When Na$_2$Ti$_6$O$_{13}$ (sodium hexatitanate) (C2/m, No. 12) is calculated with DFT-HSE06, the V/N is 12.1 Å3/atom. Experimentally, Na2Ti6O13 (C2/m) has a volume of 12.20 Å³/atom (diffraction).
When FeO (Fm-3m) (on the r2SCAN+U structure) is calculated with CAM-B3LYP, the calculated E$_g$ is 5.87 eV.
When GdVO4 (I41/amd) is calculated with AM05, the bulk modulus B$_0$ is 127 GPa. Experiment gives it a bulk modulus of 114.6 GPa (powder, ultrasonic measurements).
We ran DFT-HSE06 on CaWO$_4$ (calcium tungstate) (I4$_1$/a, No. 88) (remark: the highest of several in any direction) and found that its wavenumber of the LO mode at the zone centre is 921 cm^-1.
We ran vdW-DF-cx on ferberite (iron tungstate) and found that its formation enthalpy is -1.86 eV per atom. Experimentally, FeWO4 (P2/c) has a formation enthalpy of -1155 kJ/mol, or -1.9951 eV/atom (298 K).
When rocksalt rubidium iodide (Fm-3m, No. 225) is calculated with r2SCAN+D4, the a is 7.361 Å. In the lab, it shows a = 7.33 Å (rock salt, 298 K).
When CuCrO$_2$ (cuprous chromite) (R-3m, No. 166) is calculated with revPBE+D3, the V/N is 10.7 Å3/atom. Experimentally, it has a volume of 10.91 Å³/atom (diffraction).
When β-gallium oxide (C2/m, No. 12) is calculated with B3LYP (remark: of the electrons alone, at long wavelengths), the refractive index is 1.91 and the refractive index anisotropy (Δn) is 0.0394. When it is measured, the refractive index is 1.84 (single crystal, at 980 nm, lower of two values).
When hexagonal close-packed lutetium is calculated with rev-vdW-DF2, the C$_{33}$ is 101 GPa, the C$_{44}$ is 32.9 GPa and the C$_{66}$ is 33.8 GPa. In experiments on it, the C33 is 80.9 GPa (295 K, measured values compiled by Hearmon), the C44 is 26.8 GPa (single crystal) and the C66 is 29.12 GPa (hcp, single crystal, 77.2 K).
We ran r2SCAN-L on ZrPd (Cmcm) and found that its V/N is 19.2 Å3/atom.
When Ba2Cu3O4Cl2 (I4/mmm) is calculated with HSEsol, the net magnetic moment μ is 0.09 μ_B/atom.
We ran BLYP on tetragonal sodium thiophosphate and found that its calculated E$_g$ is 2.24 eV. In the lab, Na3PS4 (P-421c) shows a band gap of 4.05 eV (powder, UV-vis diffuse reflectance).
When sapphire (alumina) is calculated with DFT-r2SCAN, the static dielectric constant κ is 9.9. In experiments on Al2O3 (R-3c), the static permittivity is 9.8 (corundum, possibly at 500 C).
When Sr$_2$YTaO$_6$ (strontium yttrium tantalate) (P2$_1$/c, No. 14) is calculated with PBE+D3 (remark: of the electrons alone, at long wavelengths), the refractive index is 2.09 and the refractive index anisotropy (Δn) is 0.0120.
We ran PBEsol, harmonic, on the crystal relaxed again in that on CrBr$_3$ (chromium tribromide) (R-3, No. 148) (remark: without LO-TO splitting) and found that its maximum zone-center phonon frequency (no LO-TO splitting) is 302 cm^-1. In experiments on CrBr3 (R-3), the highest zone-centre phonon is 278 cm⁻¹ (rhombohedral BiI3 type, single crystal, Raman spectroscopy).
When lawsonite (CaAl$_2$Si$_2$O$_7$(OH)$_2$·H$_2$O) (Cmcm, No. 63) is calculated with r2SCAN+rVV10, the V/N is 8.8 Å3/atom. In experiments on it, the volume is 8.89 Å³/atom (296 K, diffraction).
We ran r2SCAN+rVV10 with independent particles and HSE06's gap, where absorption reaches 1 per μm on β-germanium disulfide (P2$_1$/c, No. 14) (cell and ions relaxed in r2SCAN+rVV10) and found that its calculated optical gap E$_{opt}$ is 3.72 eV. When GeS2 (amorphous) is measured, the optical gap is 3.2 eV (298 K, approximate).
When Tm$_2$S$_3$ (thulium(III) sulfide) (Ia-3, No. 206) (using the r²SCAN-relaxed structure) is calculated with DD-RSH-CAM (remark: 4f levels left out), the calculated minimum direct band gap is 3.67 eV.
We ran DFT-HSE06 on α-iron tetraphosphide and found that its a is 4.610 Å, its cell length b is 13.580 Å, its unit-cell parameter c is 6.974 Å and its beta is 101.52 deg.
We ran r2SCAN+rVV10 on D022 tantalum trialuminide and found that its formation enthalpy is -0.36 eV per atom. In the lab, TaAl3 (I4/mmm) shows a formation enthalpy of -95.3 kJ/mol, or -0.247 eV/atom (298 K, Knudsen effusion mass spectrometry).
We ran rev-vdW-DF2 on rhombohedral titanium trifluoride (R-3c, No. 167) and found that its calculated E$_g$ is 0.00 eV.
When KSi$_2$P$_3$ (C2/c, No. 15) is calculated with DFT (LDA), the a is 10.030 Å, the cell length b is 10.028 Å, the unit-cell parameter c is 20.667 Å and the beta is 96.94 deg.
When EuBiW$_2$O$_9$ (Pnma, No. 62) is calculated with RPBE, the V/N is 15.3 Å3/atom. In the lab, it shows a volume of 13.99 Å³/atom (293 K, diffraction).
We ran DFT-r2SCAN on BiTaO$_4$ (bismuth tantalate) (Pnna, No. 52) (remark: of the electrons alone, at long wavelengths) and found that its refractive index anisotropy (Δn) is 0.0629.